First-principles data

Q: What does DFT-PBEsol give for ZrTiCo2Si4 [Pm]?
A: The density of states within about 0.2 eV of the Fermi level is 0.505 states/eV per atom.

Task: estimate the PW91 result for orthorhombic nickel monogermanide [Pnma, orthorhombic] (+1.6% uniaxial strain along [100]).
Answer: density of states within about 0.2 eV of the Fermi level 0.270 states/eV per atom

Q: What does DFT (LDA) give for FeCo2Pd [P-6m2, hexagonal]?
A: The density of states within about 0.2 eV of the Fermi level is 1.244 states/eV per atom, the mean Fermi velocity is 2.252 10⁵ m/s, the spin polarisation near the Fermi level is -64.39 % and the largest spin moment on one atom is 2.396 μB.

Task: estimate the DFT-PBE result for HfNbN2 [P4/mmm, tetragonal].
Answer: density of states within about 0.2 eV of the Fermi level 0.432 states/eV per atom

Q: What does DFT-PBEsol give for cubic lanthanum iron oxide [Pm-3m, cubic]?
A: The density of states within about 0.2 eV of the Fermi level is 0.434 states/eV per atom, the spin polarisation near the Fermi level is -51.34 % and the largest spin moment on one atom is 2.829 μB.
As measured, LaFeO3 (orthorhombic perovskite, Pnma) has an ordered moment of 4.4 μB (for Fe, neutron diffraction).

Q: What does DFT-PBEsol give for VMnAl2B2 [Amm2, orthorhombic] (+2% biaxial strain in the (001) plane)?
A: The density of states within about 0.2 eV of the Fermi level is 0.411 states/eV per atom, the spin polarisation near the Fermi level is 20.34 %, the largest spin moment on one atom is 1.070 μB, the energy relative to the unstrained cell is 7.744 meV/atom and the mean in-plane stress, positive in tension is 5.904 GPa.

Q: What does DFT (LDA) give for Ti2IrCo2Al [Amm2, orthorhombic] (+1.5% biaxial strain in the (100) plane)?
A: The density of states within about 0.2 eV of the Fermi level is 0.754 states/eV per atom.

Q: What does LDA+SOC give for WC-type niobium(III) nitride (+2% uniaxial strain along [0001])?
A: The density of states within about 0.2 eV of the Fermi level is 0.109 states/eV per atom.

Q: What does DFT-PBEsol give for PbCdSeTe [Amm2] (at 8 GPa)?
A: The density of states within about 0.2 eV of the Fermi level is 0.136 states/eV per atom.

Q: What does SCAN give for VIr3 [Pm-3m]?
A: The density of states within about 0.2 eV of the Fermi level is 0.456 states/eV per atom and the mean Fermi velocity is 5.417 10⁵ m/s.

Task: estimate the DFT (LDA) result for BaCuO2 [Cmcm].
Answer: density of states within about 0.2 eV of the Fermi level 0.169 states/eV per atom

Q: What does DFT-PBEsol give for LaNi2P2 [I4/mmm] (-2% uniaxial strain along [110])?
A: The density of states within about 0.2 eV of the Fermi level is 0.398 states/eV per atom.

Q: What does DFT-PBE give for WNb2CN2 [P-6m2, hexagonal]?
A: The density of states within about 0.2 eV of the Fermi level is 0.269 states/eV per atom.

Q: What does DFT-PBEsol give for fcc Ir [Fm-3m]?
A: The density of states within about 0.2 eV of the Fermi level is 0.905 states/eV per atom, the mean Fermi velocity is 7.937 10⁵ m/s, the shear modulus (Hill average) is 242.5 GPa, the Young's modulus (Hill average) is 602.9 GPa, the elastic constant C11 is 648.6 GPa and the elastic constant C12 is 262.3 GPa.
Experimentally, it has a shear modulus of 209 GPa (polycrystal, 298 K), a Young's modulus of 517 GPa, a C11 of 590 GPa (fcc) and a C12 of 242 GPa (single crystal, 300 K).

Q: What does SCAN give for GePb6C [Pm]?
A: The density of states within about 0.2 eV of the Fermi level is 0.428 states/eV per atom.

Task: estimate the DFT-PBE result for a 2D sheet of Cr2PbGeI2 (+0.5% biaxial strain in its plane) (remark: doubtful).
Answer: density of states within about 0.2 eV of the Fermi level 0.409 states/eV per atom and spin polarisation near the Fermi level 66.96 %

Task: estimate the revTPSS result for Co2CuAl [Pmmm, orthorhombic] (on the lattice of Ta2CuAl).
Answer: density of states within about 0.2 eV of the Fermi level 0.982 states/eV per atom, spin polarisation near the Fermi level -56.90 % and largest spin moment on one atom 1.584 μB

Q: What does DFT-r2SCAN give for ZrPtNi2Si4 [Pm] (at 8 GPa)?
A: The density of states within about 0.2 eV of the Fermi level is 0.339 states/eV per atom.

Q: What does DFT-PBE give for TaZrC2 [P4/mmm, tetragonal]?
A: The density of states within about 0.2 eV of the Fermi level is 0.287 states/eV per atom, the mean Fermi velocity is 7.406 10⁵ m/s, the Drude plasma energy (mean over directions) is 6.303 eV, the Drude plasma energy (in the basal plane) is 6.191 eV, the Drude plasma energy (along c) is 6.522 eV and the resistivity times mean free path, ρλ (mean over directions) is 9.950 10⁻¹⁶ Ω m².

Task: estimate the GFN1-xTB (tight binding) result for NbMoSSe3 [P3m1, trigonal] (+2% uniaxial strain along [1-100]).
Answer: density of states within about 0.2 eV of the Fermi level 0.789 states/eV per atom, energy relative to the unstrained cell 2.262 meV/atom and uniaxial stress, positive in tension 1.883 GPa

Q: What does DFT-PBE give for Nb4CN3 [P-3m1, trigonal] (-2.4% biaxial strain in the (11-20) plane, other dimensions held)?
A: The density of states within about 0.2 eV of the Fermi level is 0.293 states/eV per atom, the energy relative to the unstrained cell is 31.02 meV/atom and the mean in-plane stress, positive in tension is -20.12 GPa.

Task: estimate the DFT (LDA) result for KLaRu2O6 [I-42m, tetragonal] (+1.5% biaxial strain in the (001) plane).
Answer: density of states within about 0.2 eV of the Fermi level 0.827 states/eV per atom, spin polarisation near the Fermi level -9.67 % and largest spin moment on one atom 0.673 μB

Task: estimate the DFT-PBE result for CoGaAl [F-43m, cubic].
Answer: density of states within about 0.2 eV of the Fermi level 0.649 states/eV per atom, mean Fermi velocity 5.621 10⁵ m/s, shear modulus (Hill average) 42.52 GPa, Young's modulus (Hill average) 113.6 GPa, elastic constant C11 169.7 GPa and elastic constant C12 88.48 GPa

Q: What does DFT-PBE give for TaCu [C2/m]?
A: The density of states within about 0.2 eV of the Fermi level is 0.749 states/eV per atom.

Task: estimate the DFT-PBEsol result for Ti3V2CN4 [R3m, rhombohedral] (at 3 GPa).
Answer: density of states within about 0.2 eV of the Fermi level 0.481 states/eV per atom

Task: estimate the DFT (LDA) result for rock-salt vanadium(III) nitride [Fm-3m, cubic] (on the lattice of VC).
Answer: density of states within about 0.2 eV of the Fermi level 0.831 states/eV per atom, mean Fermi velocity 4.445 10⁵ m/s and largest spin moment on one atom 0.000 μB

Q: What does LAK give for HfTiGe2 [Pmma, orthorhombic] (+1.5% biaxial strain in the (001) plane)?
A: The density of states within about 0.2 eV of the Fermi level is 0.464 states/eV per atom.

Q: What does DFT-PBEsol give for PdNiAgIn2 [P3m1, trigonal] (+1.5% biaxial strain in the (0001) plane, other dimensions held)?
A: The density of states within about 0.2 eV of the Fermi level is 0.525 states/eV per atom, the energy relative to the unstrained cell is 6.188 meV/atom and the mean in-plane stress, positive in tension is 3.677 GPa.

Q: What does DFT (LDA) give for W2PtNi [Pmmm, orthorhombic]?
A: The density of states within about 0.2 eV of the Fermi level is 0.829 states/eV per atom and the mean Fermi velocity is 3.466 10⁵ m/s.

Task: estimate the DFT (LDA) result for ZrVS4 [P-3m1] (remark: doubtful).
Answer: density of states within about 0.2 eV of the Fermi level 0.353 states/eV per atom and spin polarisation near the Fermi level 55.87 %

Q: What does DFT-PBE give for ζ′-Au5Sn?
A: The density of states within about 0.2 eV of the Fermi level is 0.280 states/eV per atom.

Task: estimate the DFT (LDA) result for δ-WN [P-6m2] (+2% biaxial strain in the (0001) plane, other dimensions held).
Answer: density of states within about 0.2 eV of the Fermi level 0.498 states/eV per atom, mean Fermi velocity 7.157 10⁵ m/s, energy relative to the unstrained cell 22.09 meV/atom and mean in-plane stress, positive in tension 16.87 GPa